DFT results

r2SCAN+D3(BJ) predicts that Ga2Al (P4/mmm) has a calculated band gap of 0.00 eV.
PBEsol gives the (110) surface of LiPdH (P4/mmm) (15.6 Å film) a D(E) averaged from about 0.2 eV below to about 0.2 eV above EF of 0.155 states/eV per atom.
PBEsol predicts that Cr3N2 (R-3c) has a D(E) averaged from about 0.2 eV below to about 0.2 eV above EF of 0.950 states/eV per atom.
LDA predicts that the (10-10) surface of ordered HfAs0.5P0.5 (R-3m) (6.4 Å film) has a WF of 4.55 eV.
HISS predicts that the neutral Sn self-interstitial in Sn3Si4 (C2/m) (42-atom cell) (remark: doubtful: the cell, or its vacuum, may be too small for this result) has a D(E) averaged from about 0.4 eV below to about 0.4 eV above EF of 0.089 states/eV per atom.
r2SCAN+SOC gives the (100) surface of Nb2Se (C2/m) (20.8 Å film) a D(E) averaged from about 0.2 eV below to about 0.2 eV above EF of 0.528 states/eV per atom.
r²SCAN predicts that a Ge atom occupying an Al lattice site in FeCoAl2 (P4/mmm) (1 in 16) has a D(E) averaged from about 0.4 eV below to about 0.4 eV above EF of 0.612 states/eV per atom, a spin polarization near the Fermi level of -25.99 %, a total magnetization of the cell of 1.609 μ_B and a largest on-site spin moment of 1.151 μ_B.
BEEF-vdW gives a neutral Si vacancy in Hf2NiSi2 (P4/mbm) (30-atom cell, from the pure elements) (remark: doubtful: it includes the strain energy of another functional's geometry) a formation enthalpy of 2.45 eV.
r²SCAN predicts that an Ag atom occupying a Mg lattice site in CaMgTi2O6 (R3) (1 in 4) has a calculated maximum gap around the Fermi energy of 2.777 eV and a calculated energy gap between occupied and unoccupied states of 0.000 eV.
In experiments on CaSiO3 (wollastonite, P-1), the formation enthalpy is -1633.2 kJ/mol (298 K). LDA predicts that CaSiO3 (Cmcm) (remark: doubtful: it includes the strain energy of another functional's geometry) has a formation energy from the elements of -3.25 eV atom⁻¹.
PBEsol gives the (010) surface of AgZnGaS3 (Cm) (7.6 Å film) an E_surf of 0.40 J/m^2.
PBEsol gives a Zn atom occupying an Al lattice site (site 1 of 2) in ordered Ga0.25Al0.75P (Pmm2) (1 in 12) (remark: doubtful) an energy of substitution of 1.44 eV.
r²SCAN gives a neutral C vacancy (site 2 of 2) in Si5C3 (I-42m) (40-atom cell) a calculated maximum gap around the Fermi energy of 0.303 eV and a calculated energy gap between occupied and unoccupied states of 0.303 eV.
r²SCAN gives ordered Ta0.5Nb2.5Te4 (Pm) a density ρ of 7.489 g/cc, an average nearest-neighbor distance of 2.804 Å, a length of lattice vector a of 10.79 Å, a unit cell dimension b of 3.659 Å, a lattice parameter c of 10.80 Å and an interaxial angle β in the conventional cell of 120.0 degrees.
HISS predicts that the (110) surface of Ca4ZnO5 (I4) (10.4 Å film) has a calculated direct band gap of 3.919 eV.
r2SCAN+rVV10+SOC predicts that a Sn atom occupying a Pb lattice site (site 1 of 4) in Pb7S5Se2 (C2/m) (1 in 21) (remark: doubtful: it includes the strain energy of another functional's geometry) has an energy of substitution of 0.28 eV.
HSE06 predicts that Sb substituting for Te in K2TeS3 (P21/c) (1 in 4) (remark: doubtful: it includes the strain energy of another functional's geometry) has an energy of substitution of 0.20 eV.
As measured, bulk BaCu2Se2 (Pnma) has a band gap of 1.63 eV (diffuse reflectance). HISS+SOC predicts that the (11-20) surface of BaCu2Se2 (P-3m1) (4.2 Å film) has a calculated band gap of 2.35 eV.
mTASK predicts that CsPdO6I (P312) (remark: doubtful) has an electron effective mass of 2.10 m0.
PBEsol predicts that the (10-10) surface of Hf3C2N (P-3m1) (5.6 Å film) has an E_surf of 4.13 J/m^2.
r²SCAN gives Zr5FeZn4 (P4/mmm) a formation energy from the elements of -0.27 eV atom⁻¹.
r²SCAN predicts that a neutral Al vacancy (site 1 of 3) in Sc4Al3N7 (Cm) (42-atom cell) has an avg. 1NN radial relaxation around the defect (+ outward, − inward) of 0.162 Å and a largest atomic shift in the host crystal of 0.195 Å.
PET-OMat-S (machine-learned potential) predicts that the (100) surface of La2Al2Ge (Cmcm) (8.2 Å film) (remark: doubtful: the cells may differ in a second way, such as a distortion that only some of them made, so their differences needn't come from the stated change) has an E_surf of 0.93 J/m^2.
PBEsol gives a Re atom occupying a Mn lattice site in K2MnCl4Br2 (I4/mmm) (1 in 4) an energy of substitution of 1.40 eV.
HLE17 predicts that a (001) slab of ordered Sc0.5Al0.5N (about 8 Å thick ({100} on the underlying cubic axes)) has a valence band maximum below the vacuum level of 4.06 eV.
PBEsol predicts that Mn3Al5 (P4/mmm) has a net magnetization of 0.47 μB/atom.
PET-OMat-S (machine-learned potential) predicts that Y3In3Se2S4 (P1) (remark: doubtful: the cells may differ in a second way, such as a distortion that only some of them made, so their differences needn't come from the stated change) has an arithmetic mean of the Voigt and Reuss shear moduli of 12.20 GPa, an aggregate Young's modulus Y (VRH) of 30.07 GPa and an energy of mixing ΔE_mix (reference states: YInSe2 and YInS2, both in space group R3m) of 0.014 meV per atom.
N12-SX predicts that the (100) surface of Rb2HgGeSe4 (I-4) (3.9 Å film) has a valence band maximum below the vacuum level of 5.62 eV.
HSE06 predicts that a (101) slab of Mg3Zr4 (about 9 Å thick ({771} on the underlying cubic axes), with Li for the outermost Mg) has a calculated band gap of 0.00 eV.
HSE06 predicts that a Mo atom occupying a Cr lattice site in cubic Laves phase TaCr2 (1 in 16) has an energy of substitution of -0.67 eV.
PBEsol predicts that Ni8In3AuZn4 (Immm) has a formation energy from the elements of -0.17 eV atom⁻¹.
HSE06 gives the (11-20) surface of rhombohedral PrAlO3 (5.3 Å film) a largest on-site spin moment of 1.902 μ_B.